{"formula": "rhombohedral H₂TaNbSe₆", "sg": "R3", "xc": "PBE", "density of states within about 0.2 eV of the Fermi level [states/eV per atom]": 0.301}
{"formula": "trigonal Ga₂NP", "sg": "P3m1", "case": "lattice fixed to that of Al₂NP", "xc": "WC", "density of states within about 0.2 eV of the Fermi level [states/eV per atom]": 0.079}
{"formula": "tetragonal W₈CoNiSi₂", "sg": "P422", "xc": "MACE-MPA-0 (machine-learned potential)", "bulk modulus [GPa]": 319}
{"formula": "ScCu4In3O8", "sg": "C2/m", "xc": "MACE-MPA-0 (machine-learned potential)", "energy of formation [eV/atom]": -1.57}
{"formula": "L10 CoNi", "sg": "P4/mmm", "xc": "PBEsol", "density of states within about 0.4 eV of the Fermi level [states/eV per atom]": 1.175, "spin polarisation near the Fermi level [%]": -69.96, "largest spin moment on one atom [μB]": 1.641, "energy relative to the R-3m order [meV/atom]": -1.584, "experimental value": "CoNi (alloy, Fm-3m): ordered moment 1.8 μB (for Co, neutron diffuse scattering)"}
{"formula": "orthorhombic Ti₂TaHfSi₄", "sg": "Pmmm", "xc": "LDA", "density of states within about 0.2 eV of the Fermi level [states/eV per atom]": 0.549}
{"formula": "monoclinic WO₃", "sg": "P2₁/c", "case": "under uniaxial strain of -0.8% in the [001] direction", "xc": "SevenNet-0 (machine-learned potential)", "volume [Å³/atom]": 14.4, "experimental value": "unstrained WO3 (P21/c): volume 13.24 Å³/atom (diffraction)"}
{"formula": "monoclinic ordered ZnS₀.₇₅Se₀.₂₅", "sg": "Pm", "case": "[001] axis strained by +1.5%, remaining dimensions unchanged", "xc": "LDA", "hole mass (harmonic mean over directions) [m_e]": 0.390, "energy relative to the unstrained cell [meV/atom]": 1.745, "uniaxial stress, positive in tension [GPa]": 1.913}